{"compound": "NaNdBr₄", "space_group": "P1̄", "system": "(111̄) face", "method": "r2SCAN+rVV10", "remark": "4f levels left out", "ionization potential [eV]": 7.3}
{"compound": "SrTa₄O₁₁", "space_group": "P6₃22", "system": "(112̄0) face", "method": "DFT-r2SCAN", "ionization potential [eV]": 7.1}
{"compound": "Ca3PN", "space_group": "Pm-3m", "system": "(110) surface", "method": "DFT-r2SCAN", "ionization potential [eV]": 2.0}
{"compound": "FeTiSbO₆", "space_group": "P4₂nm", "system": "(110) face", "method": "r2SCAN+U+rVV10", "ionization potential [eV]": 7.7}
{"compound": "HfSe₃", "space_group": "P2₁/m", "system": "(001) face", "method": "r2SCAN+rVV10", "ionization potential [eV]": 5.6}
{"compound": "Ti₃GeO₈", "space_group": "C222", "system": "(101) face", "method": "DFT-r2SCAN", "ionization potential [eV]": 7.4}
{"compound": "Mg₂HgTe₃", "space_group": "Cc", "system": "(010) face", "method": "r2SCAN+rVV10", "ionization potential [eV]": 5.9}
{"compound": "CuPdF₄", "space_group": "C2/m", "system": "(111̄) face", "method": "DFT-r2SCAN", "ionization potential [eV]": 6.8}
{"compound": "Tb₂TeS₂", "space_group": "Immm", "system": "(011) face", "method": "DFT-r2SCAN", "remark": "4f levels left out", "ionization potential [eV]": 5.9}
{"compound": "BaMg₂F₆", "space_group": "P4/mmm", "system": "(101) face", "method": "DFT-r2SCAN", "ionization potential [eV]": 8.6}
{"compound": "Ca₂CeO₄", "space_group": "Pbam", "system": "(010) face", "method": "DFT-r2SCAN", "ionization potential [eV]": 4.8}
{"compound": "Y₆OsO₁₂", "space_group": "R3̄", "system": "(0001) face", "method": "DFT-r2SCAN", "ionization potential [eV]": 4.9}
{"compound": "Ho₂AgO₄", "space_group": "Cmce", "system": "(311) face", "method": "DFT-r2SCAN", "remark": "4f levels left out", "ionization potential [eV]": 5.3}
{"compound": "Ag2CdSiS4", "space_group": "Pmn21", "system": "(010) surface", "method": "r2SCAN+rVV10", "ionization potential [eV]": 5.7}
{"compound": "In₂AlN₃", "space_group": "Cmc2₁", "system": "(100) face", "method": "DFT-PBEsol", "ionization potential [eV]": 5.3}
{"compound": "InAsSe₃", "space_group": "Cmc2₁", "system": "(010) face", "method": "r2SCAN+rVV10", "ionization potential [eV]": 5.7}
{"compound": "Al₂BiP", "space_group": "I4̄2d", "system": "(110) face", "method": "r2SCAN+rVV10", "ionization potential [eV]": 5.1}
{"compound": "Cs₂HgAsBr₆", "space_group": "Fm3̄m", "system": "(111) face", "method": "r2SCAN+rVV10", "ionization potential [eV]": 5.9}
{"compound": "post-perovskite Fe₂O₃", "system": "(011) face", "method": "r2SCAN+U", "ionization potential [eV]": 6.8, "experiment": "Fe2O3 (hematite (alpha, corundum type), R-3c): ionisation energy 6.6 eV (film, photoelectron spectroscopy)"}
{"compound": "CClF₃", "space_group": "Cmc2₁", "system": "(100) face", "method": "r2SCAN+rVV10", "ionization potential [eV]": 8.7}
{"compound": "GaOF", "space_group": "Pmn2₁", "system": "(010) face", "method": "DFT-r2SCAN", "ionization potential [eV]": 8.1}
{"compound": "Lu₃AlO₆", "space_group": "R3̄", "system": "(213̄1) face", "method": "DFT-r2SCAN", "ionization potential [eV]": 5.4}
{"compound": "CsK₂Ag₃As₂", "space_group": "R3̄m", "system": "(0001) face", "method": "r2SCAN+rVV10", "ionization potential [eV]": 2.4}
{"compound": "ZrNbO₄", "space_group": "C2/m", "system": "(010) face", "method": "r2SCAN+rVV10", "ionization potential [eV]": 3.8}
{"compound": "AgAsS", "space_group": "Pnma", "system": "(100) face", "method": "r2SCAN+rVV10", "ionization potential [eV]": 4.7}
{"compound": "KScMo₂O₈", "space_group": "P3̄m1", "system": "(0001) face", "method": "r2SCAN+rVV10", "ionization potential [eV]": 7.0}
{"compound": "HgZnTe₂", "space_group": "P4̄m2", "system": "(001) face", "method": "r2SCAN+rVV10", "ionization potential [eV]": 5.3}
{"compound": "La₂NiOsO₆", "space_group": "R3̄", "system": "(101̄4) face", "method": "DFT-r2SCAN", "ionization potential [eV]": 4.5}
{"compound": "Sr6CdZr(BO3)6", "space_group": "R-3", "system": "(3-2-12) surface", "method": "DFT-r2SCAN", "ionization potential [eV]": 5.9}
{"compound": "Sr₂GeO₄", "space_group": "P3̄m1", "system": "(022̄1) face", "method": "DFT-r2SCAN", "ionization potential [eV]": 5.3}
{"compound": "Ca₂BiF", "space_group": "Cmcm", "system": "(130) face", "method": "DFT-r2SCAN", "ionization potential [eV]": 4.1}
{"compound": "CaTm2Te4", "space_group": "P2/m", "system": "(111) surface", "method": "DFT-r2SCAN", "remark": "4f levels left out", "ionization potential [eV]": 5.2}